compound; space group; system; experimental value; theory; remark; result
monoclinic SrIn₄Bi₂; C2/m; constrained to the BaIn₄Bi₂ lattice; -; WC; -; density of states within about 0.2 eV of the Fermi level 0.550 states/eV per atom
orthorhombic Lu₂Mn₃NiSn₄; C222; constrained to the Lu₂Mn₃NiGe₄ lattice; -; HSE06; -; net magnetic moment 1.20 μB/atom
trigonal Ba₃S₂Se; P-3m1; -; -; LDA; without LO-TO splitting; highest zone-center phonon frequency 233 cm-1
tetragonal RuPt; P4/mmm; sheared by +4.5% between the [100] and [001] axes; -; HSE06; -; "density of states within about 0.2 eV of the Fermi level 1.055 states/eV per atom; mean Fermi velocity 5.879 10⁵ m/s; energy relative to the unstrained cell 19.70 meV/atom; shear stress 9.988 GPa"
NbAuAl2; P4/mmm; +2% biaxial strain in the (100) plane, other dimensions held; -; HSE06; -; "density of states within about 0.2 eV of the Fermi level 0.230 states/eV per atom; mean Fermi velocity 6.422 10⁵ m/s; energy relative to the unstrained cell 13.02 meV/atom; mean in-plane stress, positive in tension 6.239 GPa"
hexagonal NaZnAs; P6₃/mmc; -; -; MS2; -; volume 21.4 Å³/atom
orthorhombic SnCl₃Br; Pmn2₁; at 3 gigapascals; -; LDA; -; volume 24.8 Å³/atom
In2Al3As4Sb; Cm; on the lattice of In2Al3P4Sb; -; r²SCAN; -; calculated band gap 1.44 eV
TaNbCo6; Fm-3m; +3% biaxial strain in the (110) plane, other dimensions held; -; PBEsol; -; "electron-phonon coupling constant λ 0.212; electrons' mean free path at 300 K 7.419 nm"
monoclinic WAlO₄; C2/m; biaxial ε_∥ = -1%, (001) plane; -; PBEsol; without LO-TO splitting; highest zone-center phonon frequency 883 cm-1
orthorhombic TiIrAl₄; Cmmm; -; -; MS1; -; density of states within about 0.2 eV of the Fermi level 0.608 states/eV per atom
tetragonal ordered Hf₀.₂₅Zr₀.₇₅O₂; I-42m; -; -; HSE06; doubtful: it includes the strain energy of another functional's geometry; formation energy -3.57 eV/atom
cubic W (wolfram); Pm-3n; biaxial ε_∥ = +0.75%, (001) plane; -; PET-OMat-S (machine-learned potential); without LO-TO splitting; highest zone-center phonon frequency 233 cm-1
trigonal Ga₃N₂As; P3m1; biaxial ε_∥ = -1%, (10-10) plane; -; AM05; -; density of states within about 0.4 eV of the Fermi level 0.088 states/eV per atom
RbCd4P2As; P4/mmm; -; -; r2SCAN+SOC; -; mean electron effective mass 0.10 m_e
monoclinic Y₃CuO₆; P2/m; -; -; AM05; doubtful; mean electron effective mass 1.76 m_e
1T-TiTe2; P-3m1; +1.5% shear strain between [1-100] and [11-20]; unstrained TiTe2 (P-3m1): band gap 0 eV (metallic, no gap); HISS; -; calculated band gap 0.00 eV
tetragonal NaBaSF; P4/nmm; uniaxially strained by +3.6% along [001]; -; r2SCAN+D3(BJ); without LO-TO splitting; highest zone-center phonon frequency 326 cm-1
triclinic AsP₃O₄F₄; P1; -; -; r2SCAN+D4; -; calculated band gap 4.28 eV
orthorhombic InAl₃P₂As₂; Cmm2; constrained to the InAl₃P₂Sb₂ lattice; -; evGW@r2SCAN; -; calculated smallest direct gap 1.849 eV
orthorhombic NaIn₂I₃; Immm; biaxial ε_∥ = -1.5%, (010) plane; -; r²SCAN; -; "energy relative to the unstrained cell 2.453 meV/atom; mean in-plane stress, positive in tension -0.689 GPa"
rhombohedral RuPt₂Al₄; R-3m; -; -; PET-OMAD-S (machine-learned potential); -; bulk modulus 162 GPa
tetragonal Mg₂Y₆Ga₃Si; I4mm; -; -; MS-B86bl; -; "density of states within about 0.4 eV of the Fermi level 0.646 states/eV per atom; energy of mixing from MgY3Ga2 and MgY3Si2 in the P4/mmm structure -2.213 meV/atom"
monoclinic KSnClI₂; P2₁/m; -; -; r2SCAN+rVV10; -; bulk modulus 17 GPa